First-principles data

compound	space group	system	experiment	method	remark	result
La3ScO6	Ia-3	-	-	HSE06	-	volume 17 Å³ per atom
Li2WO4-IV	C2/c	-	-	HSE06	-	calculated minimum direct energy gap 5.37 eV
Sc3Pt2	P-3m1	-	-	r2SCAN	-	bulk modulus B0 117 GPa
iron molybdenum nitride (FeMo₁₇N₃₆)	Cm, no. 8	-	-	r2SCAN	-	volumetric mass density 7.16 g/cm^3; formation energy with respect to competing phases 88 meV atom⁻¹; energy of cohesion 5.39 eV per atom; total density of states (TDOS) at EF 0.07 per eV per atom
cesium cerium oxide (Cs₂CeO₃)	Cmc2₁, no. 36	(110) face	-	r2SCAN	-	E_surf 0.3 J/m2
Ti₄GeSb₂	I4/mcm, no. 140	-	-	r2SCAN	the magnetic order is undecided	magnetic moment per atom 0.0 Bohr magnetons per atom
magnesium cobalt silicide (Mg₂Co₃Si)	P6₃/mmc, no. 194	(112̄2) face	-	r2SCAN	-	work function 4.0 eV
ordered Hg₀.₂₅Cd₀.₇₅S	P4̄3m, no. 215	-	-	r²SCAN+rVV10	-	volume 25 Å³ per atom
Sc₂GeS₄	Pnma, no. 62	-	-	r2SCAN	-	hydrogenic acceptor level depth EA − EV 8.2 meV; acceptor Bohr radius 24.7 Å; ionisation energy of a hydrogen-like donor 11.4 meV; hydrogenic donor radius 17.6 Å; static relative permittivity εr screening a point charge 36.9
(0001) rhombohedral aluminum carbide surface	-	atoms: as cut	-	r²SCAN+rVV10	-	ionization potential (semilocal DFT) 3.64 eV; electron affinity χ from a semilocal functional 1.97 eV
Ag2GeTeS2	Imm2	-	-	r²SCAN+rVV10	-	formation energy from the elements -0.2 eV per atom
Ag₆GeO₄(SO₄)	I4₁/amd, no. 141	-	-	HSE06	-	calculated band-gap energy 0.8 eV
(112̄0) ZnAlSbTe surface	R3m, no. 160	-	-	band alignment in G0W0 (on r²SCAN's bands)	-	quasiparticle ionisation energy (IE) from G_0W_0 5.85 eV; E_vac − E_CBM (G_0W_0) 3.57 eV; conduction-band margin for H₂ generation at pH 7 from one-shot GW 0.46 eV; O₂/H₂O redox energy at pH 7 relative to the G0W0 quasiparticle VBM 0.60 eV; limiting driving force for water splitting at pH 7 on the most stable surface (G0W0) 0.46 eV
LiSb2Te4	R-3m	-	-	r²SCAN+rVV10	-	bulk modulus B0 33 GPa
NaSrCaSi4O10F	P-1	-	-	r2SCAN	-	bulk modulus B0 71 GPa
gallium niobate (GaNbO₄)	C2/m, no. 12	-	-	G0W0 from r²SCAN, before the exciton	-	calculated Eg (G0W0, no excitonic correction) 5.72 eV
MgTa2N4	Cmcm	interstitial H	-	a hydrogen-like model (on r²SCAN's band mass)	a hydrogen-like estimate	EC − ED (DD-RSH-CAM) 0.00 eV; min(ET − EV, EC − ET) for the deepest defect level in DD-RSH-CAM 0.00 eV
thallium lead tin telluride (Tl₈PbSnTe₆)	I4/m, no. 87	-	-	r²SCAN+rVV10	-	volume 32 Å³ per atom
(110) γ-lithium thiophosphate surface	-	-	-	r2SCAN	-	E_surf 0.2 J/m2
gallium aluminum oxide (GaAlO₃)	R32, no. 155	-	-	r²SCAN+rVV10	-	volumetric mass density 5.33 g/cm^3; formation energy with respect to competing phases 15 meV atom⁻¹; energy of cohesion 5.81 eV per atom
bismuth selenide (Bi₁₀Se₃)	R3̄m, no. 166	-	-	r²SCAN+rVV10	-	formation energy from the elements -0.2 eV per atom
PdSbO4	P21/c	-	-	HSE06	-	calculated band-gap energy 1.4 eV
yttrium carbodiimide (Y₂(CN₂)₃)	C2/m, no. 12	-	-	r2SCAN	-	volumetric mass density 3.53 g/cm^3; formation energy with respect to competing phases -216 meV atom⁻¹; energy of cohesion 6.37 eV per atom
barium nitridoborate (Ba₃B₂N₄)	P2₁2₁2₁, no. 19	-	-	r²SCAN+rVV10	-	bulk modulus B0 62 GPa
Sr3Al2O6	I4/mmm	-	-	a calculation of effective masses (r²SCAN on HSE06's structure, without spin-orbit coupling)	-	energy of the lowest opposite-spin conduction state above the conduction band minimum 0.00 eV; CB to CB+1 separation ΔE at the CBM k-point 1.74 eV; minimum energy spacing between the highest and second-highest valence bands near the band edge 0.07 eV; lowest hole effective mass in any crystal direction 0.76 m0; abs(Ev↑ − Ev↓) 0.00 eV; splitting between the top two valence bands at the VBM 0.11 eV
β-Ca₃Al₂N₄	-	-	-	r²SCAN+rVV10	-	calculated band-gap energy 2.9 eV
cadmium tantalum oxide (Cd₃Ta₂O₈)	C2/c, no. 15	-	-	an optimally tuned hybrid with spin-orbit coupling	-	calculated band-gap energy 4.7 eV
zinc tantalum oxide (Zn₃Ta₂O₈)	C2/c, no. 15	-	volume = 12.26 Å³/atom (diffraction)	r2SCAN	-	volume 12 Å³ per atom
scandium tantalum molybdenum oxide (Sc₇TaMo₁₂O₄₈)	P1, no. 1	-	-	HSE06	-	calculated band-gap energy 0.3 eV
(221) ordered NbIrGe₀.₅Si₀.₅ surface	P2₁/c, no. 14	-	-	r2SCAN	-	E_surf 2.2 J/m2
ordered Mg₀.₅Zn₀.₅Se	Pmn2₁, no. 31	-	-	the Wannier-Mott model (on r²SCAN's masses and permittivity)	by the Wannier-Mott model	calculated Eb of the optical-gap exciton 0.06 eV
diopside (calcium magnesium metasilicate)	-	-	volume = 10.96 Å³/atom (297 K, diffraction)	r²SCAN+U	-	volume 11 Å³ per atom